{"compound": "Cs2PoS2", "space_group": "Immm", "method": "r2SCAN meta-GGA", "net spin moment [μB per atom]": 0.00}
{"compound": "NaNbO2", "space_group": "R3m, rhombohedral", "method": "HSE06 hybrid DFT", "V/N [Å^3/atom]": 10.9, "experiment": "NaNbO2 (P63/mmc): volume = 11.01 Å³/atom (diffraction)"}
{"compound": "K2MgH4", "space_group": "I4/mmm, tetragonal", "method": "the Bethe-Salpeter equation (on r2SCAN's bands)", "BSE-calculated electron–hole binding energy of the lowest-lying spin-singlet exciton [eV]": 0.846, "energy of the first non-dark singlet exciton relative to the lowest singlet [meV]": 106, "singlet–triplet exchange splitting of the lowest exciton [meV]": 364.8}
{"compound": "TlSe", "space_group": "I4/mcm, tetragonal", "method": "HSE06+D3", "net spin moment [μB per atom]": 0.00}
{"compound": "Ce3BC3", "space_group": "P4/mmm, tetragonal", "method": "r2SCAN meta-GGA", "V/N [Å^3/atom]": 15.8}
{"compound": "CaZnNF", "space_group": "R-3m, rhombohedral", "method": "r2SCAN meta-GGA", "heat of formation [eV per atom]": -1.88}
{"compound": "AgHg4Te4I", "space_group": "Cm", "method": "HSE06+D3", "V/N [Å^3/atom]": 33.2}
{"compound": "NaIn2AlTe4", "space_group": "I222, orthorhombic", "method": "r2SCAN+rVV10", "crystal density [g/cm^3]": 5.39, "signed distance to the hull of all other phases (positive above) [meV atom⁻¹]": 36, "cohesive energy of the solid [eV per atom]": 3.11}